DFT results

Compound & Symmetry & Case & Functional & Remark & Result & measured \\
\hline
Cu$_{2}$Eu$_{3}$Mg$_{2}$P$_{4}$ & P-3m1 & - & GGA-PBEsol & - & bulk modulus 73 GPa & - \\
CuRu$_{4}$Ta$_{3}$ & Pmmm & +4.5% strain applied along the [001] axis & rev-vdW-DF2 & - & density of states within about 0.2 eV of the Fermi level 0.373 states/eV per atom & - \\
InIrPd & C2/m & - & MACE-MPA-0 (machine-learned potential) & - & formation energy -0.11 eV/atom & - \\
PtTe & R-3m & +1.6% equibiaxial strain in (0001), other strain components zero & HSE06+D3(BJ) & without LO-TO splitting & highest zone-center phonon frequency 189 cm-1 & PtTe (R-3m): highest zone-centre phonon = 185.1 cm⁻¹ (film, Raman) \\
CuNiSb$_{2}$ & P-3m1 & - & GGA-PBEsol & - & lowest optical phonon at the zone centre (negative if imaginary) 116.9 cm⁻¹ & - \\
Mg$_{2}$NiO$_{3}$ & Immm & - & GGA-PBEsol & - & bulk modulus 176 GPa & - \\
AsP5 & Cm & - & r2SCAN+D3(BJ) & without LO-TO splitting & highest zone-center phonon frequency 482 cm-1 & - \\
Au$_{2}$Nb$_{3}$ & I4/mmm & +2.4% equibiaxial strain in (001), other strain components zero & MACE-MPA-0 (machine-learned potential) & - & lowest optical phonon at the zone centre (negative if imaginary) 77.12 cm⁻¹ & - \\
CNNbTa & Pmma & - & PET-OMat-S (machine-learned potential) & - & volume 11.0 Å³/atom & - \\
ZnZr & Pnma & - & r2SCAN+SOC & - & density of states within about 0.2 eV of the Fermi level 0.573 states/eV per atom & - \\
SeZn & P4$_{2}$/mnm & - & TPSSh & - & theoretical smallest direct gap 2.359 eV & SeZn (sphalerite, F-43m): band gap = 2.58 eV (at Γ) \\
C15b MgNi$_{4}$Y & - & - & HSEsol & - & lowest optical phonon at the zone centre (negative if imaginary) 143.4 cm⁻¹ & - \\